Simulation summary

| Crystal | Symmetry | Case | Functional | Remark | Result | measured |
|---|---|---|---|---|---|---|
| β-Si₃N₄ | - | +2% uniaxial strain along [0001], other dimensions held | PBEsol | - | lowest zone-center optical phonon frequency (negative if imaginary) 172.3 cm^-1; mean clamped-ion dielectric constant 4.344 | unstrained Si3N4 (P63/m): electronic permittivity = 4 |
| PbC | R3̄m | - | LDA | - | cell length a 3.536 Å; cell length c 22.44 Å; density 8.988 g/cm³; mean nearest-neighbour (NN) spacing 1.879 Å; shortest Pb nearest-neighbor distance 2.454 Å | - |
| HfSeTe | - | atomically thin sheet, +0.75% biaxial strain in its plane | PBEsol | - | E_vac − E_F 4.80 eV | - |
| EuGe2-type CaSi₂ | - | -2.25% biaxial strain in the (11-20) plane | r²SCAN | - | density of states N(E) averaged over approximately E_F ± 0.2 eV 0.171 states/eV per atom; mean Fermi velocity ⟨v_F⟩ 6.621 10⁵ m/s; half-trace of the in-plane stress tensor (compression negative) -2.897 GPa | - |
| Hf5Al2C3 | R-3m | -2.4% uniaxial strain along [11-20] | PBE | - | cell length c 51.36 Å; density 10.41 g/cm³; mean nearest-neighbour (NN) spacing 2.395 Å; shortest bond length from Hf to its first coordination sphere 2.213 Å; first-shell Hf bond distance (max.) 2.357 Å; avg. transverse strain ε_T 0.466 % | - |
| ThV2H2 | P6/mmm | - | optB86b-vdW | - | density of states N(E) averaged over approximately E_F ± 0.2 eV 0.989 states/eV per atom | - |
| Sc₂GeHfO₇ | Cm | - | HSE03 | - | computed VBM–CBM gap 5.99 eV | - |
| ZnAuScO₄ | R3m | - | MACE-MPA-0 (machine-learned potential) | - | average volume per atom 13.0 Å³ per atom | - |
| CrMo₃O₁₂ | Pm | -0.5% uniaxial strain along [010] | rVV10 | - | first-shell O bond distance (max.) 1.941 Å; avg. transverse strain ε_T 0.266 % | - |
| InGaS₂ | P6̄m2 | +4.5% biaxial strain in the (0001) plane | PBE+D3(BJ) | without LO-TO splitting | highest-frequency Γ mode without LO–TO splitting 302 cm^-1 | - |
| InAlP₂ | P4̄m2 | +1% uniaxial strain along [001], other dimensions held | GW (G₀W₀@PBE) | - | computed VBM–CBM gap 2.23 eV | Al0.5In0.5P (alloy, F-43m): smallest direct gap = 2.61 eV (film, 6e+17 carriers per cm³, p-type cladding layer in laser structure, photoreflectance) |
| Tb₃NiSi₂Ge | Pnma | - | PBE | - | cell length a 12.58 Å; b lattice parameter 4.226 Å; cell length c 10.61 Å | - |
| AuIn₃ | C2/m | - | r²SCAN | - | density of states N(E) averaged over approximately E_F ± 0.2 eV 0.382 states/eV per atom | - |
| PbS2 | I4/mcm | -0.5% biaxial strain in the (100) plane | SevenNet-l3i5 (machine-learned potential) | - | E_strain 0.201 meV atom⁻¹; half-trace of the in-plane stress tensor (compression negative) -0.268 GPa | - |
| W₃VS₈ | P6̄m2 | - | PBE+D3(BJ) | - | ΔH_f -0.97 eV atom⁻¹ | - |
| ScNbMnCo | P4mm | - | PET-OMat-S (machine-learned potential) | - | lowest zone-center optical phonon frequency (negative if imaginary) 107.4 cm^-1 | - |